DFT results

When TaLaBa2O6 in #148 (+1.2% biaxial strain in the (10-10) plane) is calculated with HSE06 (remark: without LO-TO splitting), the highest zone-center phonon frequency is 785 cm-1.

When RhYC2 in #38 (+2% uniaxial strain along [010]) is calculated with HSE06 (remark: without LO-TO splitting), the highest zone-center phonon frequency is 1469 cm-1.

When anatase TiO2 (-0.8% uniaxial strain along [001]) is calculated with PBEsol (remark: without LO-TO splitting), the highest zone-center phonon frequency is 615 cm-1. Experiment gives unstrained TiO2 (anatase, I41/amd) a highest zone-centre phonon of 639 cm⁻¹ (powder, Raman).

We ran PBEsol on CsCl-type CoTi (+4.5% shear strain between [001] and [110]) (remark: without LO-TO splitting) and found that its highest zone-center phonon frequency is 246 cm-1.

We ran r2SCAN+rVV10 on W3Se4Te2 in #164 (remark: without LO-TO splitting) and found that its highest zone-center phonon frequency is 269 cm-1.

When Al2Cu4Y in #139 is calculated with PET-OMat-S (machine-learned potential) (remark: without LO-TO splitting), the highest zone-center phonon frequency is 461 cm-1.

We ran BEEF-vdW on CoTa2 in #140 (remark: without LO-TO splitting) and found that its highest zone-center phonon frequency is 323 cm-1.

We ran PBEsol on In2AuNi2 in #156 (remark: without LO-TO splitting) and found that its highest zone-center phonon frequency is 236 cm-1.

When chalcopyrite ZnSiAs2 in I-42d is calculated with PBEsol (remark: without LO-TO splitting), the highest zone-center phonon frequency is 392 cm-1.

When Zr2Zn3Cs2S8 in #2 is calculated with r2SCAN (remark: without LO-TO splitting), the highest zone-center phonon frequency is 378 cm-1.

We ran PBEsol on In2PdPtTi2 in #187 (remark: without LO-TO splitting) and found that its highest zone-center phonon frequency is 245 cm-1.

We ran HISS on SnAg2BaTe4 in #23 (remark: without LO-TO splitting) and found that its highest zone-center phonon frequency is 198 cm-1.